1. VZrCN [R3m, no. 160]: PBEsol electronic density of states near the Fermi level (within about 0.2 eV) 0.440 states/eV per atom, average v_F 4.075 10⁵ m/s
2. BaTeSe [Fmmm, no. 69], +1% biaxial strain in (010), no Poisson relaxation: GLLB-SC calculated minimum direct energy gap 1.679 eV
3. anatase titanium dioxide [I4_1/amd, no. 141], -2% (110) biaxial strain: r²SCAN+rVV10 electron band mass 0.59 m_e; vs experiment: unstrained TiO2 (anatase, I41/amd): electron mass = 1 m_e (smallest effective mass, slightly oxygen-deficient)
4. Hg3Pb2SiCl18, 2D form: r2SCAN calculated minimum direct energy gap 1.652 eV
5. InGaAlN3 [Cm, no. 8]: HSE06@PBE calculated minimum direct energy gap 2.355 eV
6. Ba3ZrNb2O9 [P-3m1, no. 164]: r2SCAN average volume per atom 14.1 Å³/atom
7. CaBaZr2O6 [Amm2]: LDA calculated minimum direct energy gap 3.444 eV
8. MgZn3O4 [P3m1], -2.4% biaxial strain in the (0001) plane: PBE0+D3(BJ) calculated band-gap energy 3.53 eV; vs experiment: MgZn3O4 (alloy, P63mc): band gap = 3.83 eV (film, optical absorption)
9. SiSn [Cm], +3% biaxial strain in the (001) plane, other dimensions held: PBEsol (remark: doubtful) electronic density of states near the Fermi level (within about 0.4 eV) 0.444 states/eV per atom, E_strain 15.44 meV per atom
10. Co2PtPd [P4mm, no. 99]: SevenNet-l3i5 (machine-learned potential) VRH shear modulus G 76.50 GPa, polycrystalline Young's modulus (Hill) 200.5 GPa, second-order elastic constant C11 319.8 GPa, second-order elastic constant C12 66.76 GPa, second-order elastic constant C13 137.5 GPa, second-order elastic constant C33 261.3 GPa
11. SrSc2ZrO6 [R32, no. 155]: r2SCAN (remark: doubtful: it includes the strain energy of another functional's geometry) E_form -3.52 eV atom⁻¹
12. Ni6GaSn [P-6m2, no. 187]: PBE (remark: doubtful) electronic density of states near the Fermi level (within about 0.2 eV) 0.836 states/eV per atom